Simulation summary

| formula | space group | system | method | result | experiment |
|---|---|---|---|---|---|
| GaAg11GdAs3Se16 | Cm | (010) face | r²SCAN+rVV10 | surface energy 0.31 J/m2 | - |
| chalcopyrite MgSiAs2 | - | - | HSE06+D3 | calculated least direct gap 1.68 eV; calculated band gap with spin-orbit coupling 1.64 eV; density 3.74 g/cm³; energy above competing phases -5 meV/atom | band gap 1.83 eV |
| Al3FeAc4O12 | Im-3m | - | r2SCAN | bulk modulus 198 GPa | - |
| double perovskite NbLuBa2O6 | - | neutral vacancy on the O sublattice, O-rich | r2SCAN | formation energy 6.79 eV | - |
| Nb3Fe3Al2 | C2/c | - | r2SCAN | formation energy -0.22 eV/atom | - |
| Ir5PuLa12O36 | P-1 | - | r2SCAN | formation energy -2.60 eV/atom | - |
| NbK3TeS3 | Pnma | - | r²SCAN+rVV10 | magnetic moment 0.00 μB/atom | - |
| ThScYCsTe2 | P4mm | - | r2SCAN | formation energy -0.99 eV/atom | - |
| Cu2HgSnSe3S | Cm | - | r²SCAN+rVV10 | formation energy -0.34 eV/atom | - |
| Na10TaGaP6 | P21/c | - | r2SCAN | bulk modulus 33 GPa | - |
| PtIrKSiAs | Imm2 | - | r2SCAN | formation energy -0.54 eV/atom | - |
| Rh2HgS4 | P2/m | - | G0W0 from r²SCAN (with r²SCAN's spin-orbit coupling added) | calculated least direct gap by G0W0 with spin-orbit coupling 0.83 eV; calculated excess of the least direct gap over the band gap by G0W0 with spin-orbit coupling 0.10 eV | - |